First-principles data

compound & symmetry & theory & compression modulus [GPa] & experiment \\
\hline
Pd7Au5 & C2/m & r²SCAN & 170 & - \\
skutterudite Rh$_{2}$Ge$_{3}$S$_{3}$ & - & r²SCAN & 122 & - \\
Al1 N2 Ti1 & P4/mmm & r²SCAN & 279 & - \\
Sc2Hf3N4 & P-3m1 & PBEsol & 209 & - \\
La2AgSi3 & Fmmm & r²SCAN & 89 & - \\
double perovskite Sr$_{2}$ZnUO$_{6}$ & - & PBEsol & 125 & - \\
HgCd3S4 & P-43m & r2SCAN+rVV10 & 63 & - \\
Ba2Lu2O5 & Ima2 & r²SCAN & 98 & - \\
calcium ferrite-type SrIn$_{2}$O$_{4}$ & - & r²SCAN & 147 & - \\
cubic perovskite BaMoO$_{3}$ & Pm$\bar{3}$m & r²SCAN & 184 & - \\
Ge1 In1 Sb1 & P$\bar{3}$m1 & r2SCAN+rVV10 & 48 & - \\
N8 Sc3 Zr5 & R$\bar{3}$m & r²SCAN & 244 & - \\
Cr2 O4 Zn1 & Fd$\bar{3}$m & r2SCAN+rVV10 & 205 & bulk modulus 183.1 GPa (spinel) \\
La4SeS2 & R-3m & r²SCAN & 57 & - \\
TmPd2Si & Pnma & r²SCAN & 143 & - \\
Sc3Ag4Al4 & Immm & r²SCAN & 93 & - \\
ilmenite-type ZnSiO$_{3}$ & R$\bar{3}$ & r²SCAN & 215 & bulk modulus 216 GPa (ilmenite, static compression XRD) \\
Sc5 Se2 & C2/c & r2SCAN+rVV10 & 71 & - \\
N3 Y1 Zr2 & P$\bar{3}$m1 & r²SCAN & 230 & - \\
Fe31 Ga1 & Fm$\bar{3}$m & r²SCAN & 179 & - \\
Ga7 Ge1 Sr2 & P4mm & r2SCAN+rVV10 & 61 & - \\
Lu1 O6 V2 & P$\bar{1}$ & r2SCAN+U & 110 & - \\
RuCuZn2 & P4/mmm & r²SCAN & 174 & - \\
Fe3 Ge2 Zr1 & P6$_{3}$/mmc & r²SCAN & 134 & - \\
Cs1 O2 & C2/m & r²SCAN & 20 & - \\
B1 Mn5 Pd15 & P4/mmm & r²SCAN & 159 & - \\
Ag1 As1 Cd1 O4 & Fdd2 & r²SCAN & 95 & - \\
In1 Pt2 Tb1 & Pnma & r²SCAN & 121 & - \\
As2 Ba1 Cu6 & P4/mmm & r²SCAN & 76 & - \\
CeHf2N4 & Cmcm & r2SCAN+rVV10 & 222 & - \\
BaSiP2 & I-42d & r²SCAN & 58 & - \\
Au3 Ga1 Mg2 & P$\bar{3}$m1 & r²SCAN & 97 & - \\